Crystal; Space group; System; Theory; Remark; Result; measured
L11 PtAg; R-3m; -; DFT (r2SCAN); -; "theoretical density 15.67 g/cc; mean nearest-neighbour distance 2.797 Å; lattice constant a 2.797 Å; avg. NN distance at the Ag site (12 neighbors) 2.832 Å"; -
trigonal ordered Ta0.375Nb0.625N; P3m1, #156; -; PET-OMat-S (machine-learned potential); -; heat of formation -1.2 eV per atom; -
monoclinic LaTaO4; P2/c, #13; +1% uniaxial strain along [001], other dimensions held; PET-OMat-S (machine-learned potential); -; frequency of the lowest Γ-point optical mode (negative values denote imaginary frequencies) 94.71 1/cm; -
PdNi3; Pmmm; -; SevenNet-0 (machine-learned potential); without LO-TO splitting; highest-frequency Γ mode without LO–TO splitting 267 1/cm; -
2H-WSSe; P6_3mc, #186; -; optB88-vdW; -; V/N 20 Å3/atom; -
cubic ScZn3Ag4; Im-3m, #229; -; PET-OMat-S (machine-learned potential); -; V/N 17 Å3/atom; -
2H-Ag; -; -; DFT (PBE); without LO-TO splitting; highest-frequency Γ mode without LO–TO splitting 158 1/cm; -
monoclinic Mg2ZnO3; C2/m, #12; -; DFT (PBEsol); -; "lattice constant a 9.930 Å; length of lattice vector b 2.994 Å; length of lattice vector c 8.459 Å; theoretical density 4.731 g/cc; mean nearest-neighbour distance 2.103 Å; lattice parameter β (conventional cell) 115.3 degrees"; -
Si5C3; P-43m; -; PET-OMAD-S (machine-learned potential); without LO-TO splitting; highest-frequency Γ mode without LO–TO splitting 682 1/cm; -
tetragonal NbAg; P4/nmm, #129; -; PW91; -; electronic DOS in a window of about ±0.2 eV centered on the Fermi energy 0.833 states/eV per atom; -
SnSe; -; nanosheet, +1% biaxial strain in its plane; HSE03; doubtful: the k-points may have missed a band edge, or a crossing of bands; calculated band gap 1.2 eV; -
orthorhombic CoB2Si12; Imma, #74; -; DFT (PBE); -; V/N 15 Å3/atom; -
cubic ordered CdS0.75Se0.25; P-43m, #215; +2% uniaxial strain along [110], other dimensions held; HSE06@PBE; -; calculated Eg (direct) 1.609 eV; -
orthorhombic Ta2O5; Cmmm, #65; +2% biaxial strain in the (100) plane; DFT (PBE); -; V/N 15 Å3/atom; unstrained Ta2O5 (Pmmm): volume = 12.73 Å³/atom (diffraction)
MoRu; P-6m2; -; DFT (PBE); -; "electronic DOS in a window of about ±0.2 eV centered on the Fermi energy 0.905 states/eV per atom; ⟨vF⟩ 5.024 10⁵ m/s"; -
monoclinic W3NbGeSi7; Cm, #8; -; LAK; -; electronic DOS in a window of about ±0.4 eV centered on the Fermi energy 0.202 states/eV per atom; -
rock-salt InN; -; -; DFT (PBEsol); -; V/N 13 Å3/atom; InN (P63mc): volume = 15.39 Å³/atom (diffraction)
γ-Si3N4; -; -; DFT (PBEsol); -; "frequency of the lowest Γ-point optical mode (negative values denote imaginary frequencies) 309.4 1/cm; mean electronic dielectric constant ε∞ 5.300; static refractive index n(0) averaged over directions 2.302; refractive index difference ne − no 0.000"; "Si3N4 (amorphous): electronic permittivity = 3.8; Si3N4 (phase not stated): refractive index = 2 (at 500 nm)"
rhombohedral Ni2Al5; R-3m, #166; +1.6% biaxial strain in the (0001) plane; PET-OMat-S (machine-learned potential); -; "energy relative to the unstrained structure 4.601 meV/atom; mean biaxial stress (tension positive) 3.175 GPa"; -
tetragonal BaSrTi2O6; P4mm, #99; +1.2% uniaxial strain along [100]; PET-OMAD-S (machine-learned potential); without LO-TO splitting; highest-frequency Γ mode without LO–TO splitting 743 1/cm; -
hexagonal MoHf2C3; P6_3mc, #186; +4.5% uniaxial strain along [11-20]; DFT (PBE); -; electronic DOS in a window of about ±0.4 eV centered on the Fermi energy 0.636 states/eV per atom; -
hexagonal CaAgAs; P6_3/mmc, #194; on the lattice of SrAgAs; DFT (PBE); -; electronic DOS in a window of about ±0.2 eV centered on the Fermi energy 0.022 states/eV per atom; -
monoclinic ordered Sn0.1875Si0.3125Ge0.5; Cm, #8; Cm order with 46% unlike pairs; GFN1-xTB (tight binding); -; total energy minus that of the Cm configuration in which 50% of pairs are unlike 10.55 meV/atom; -
rhombohedral ordered Mg0.5Zn0.5O; R-3m, #166; +1.2% biaxial strain in the (0001) plane; optB88-vdW; -; "energy relative to the unstrained structure 3.331 meV/atom; mean biaxial stress (tension positive) 4.241 GPa"; -